Simulation summary

SnGeSi₂O₈ (C2), biaxial ε∥ = -2%, (010) plane; PBE0@PBE; computed direct band gap: 6.104 eV
InGaP2 (P3m1), +1.6% biaxial strain in the (0001) plane; HSE06@PBE; computed direct band gap: 1.225 eV [expt.: unstrained Ga0.5In0.5P (alloy, F-43m): band gap = 1.9 eV (298 K, direct, random alloy (disordered Ga/In))]
alpha-cuprous aluminum chloride; DFT-PBEsol; computed direct band gap: 2.758 eV [expt.: optical gap = 4.39 eV (powder, diffuse reflectance)]
CuAlSiSe₄ (I-4), biaxial ε∥ = +3%, (001) plane; B3LYP; computed direct band gap: 2.986 eV
ZrTiSn₂S₈, 2D sheet, +3% equibiaxial in-plane strain; DFT-PBE; computed direct band gap: 0.369 eV
HfPtSn (F-43m), on the lattice of TiPtSn; PBE0; computed direct band gap: 3.237 eV
half-Heusler titanium cobalt antimonide, uniaxial strain ε = -2.4% along [110]; WC; computed direct band gap: 1.681 eV
SiGe (P-3m1); HSE03; computed direct band gap: 1.118 eV
BaAl₂HfO₆ (P4/mmm), external pressure of 5 GPa; HSE06@PBE; computed direct band gap: 4.376 eV
LiSb₂NbO₆ (P4mm); GW (G0W0@PBE); computed direct band gap: 1.808 eV
BaSrZr2O6 (Fm-3m), -0.8% biaxial strain in the (111) plane; DFT-PBEsol; computed direct band gap: 3.166 eV
cubic antiperovskite Ca₃NSb; GW (G0W0@PBE); computed direct band gap: 1.069 eV
Cd2VAsO7 (C2/m), +1.8% shear strain between [100] and [010]; DFT-PBE; computed direct band gap: 2.925 eV
GeSi₂O₆ (C2); GW (G0W0@PBE); computed direct band gap: 8.061 eV
Ge7SSe3Te3 (Cm); DFT-r2SCAN; computed direct band gap: 0.550 eV
germanium carbide (P3m1), (0001) biaxial strain, ε∥ = -4.5%, ε⊥ = 0; DFT-PBEsol; computed direct band gap: 3.225 eV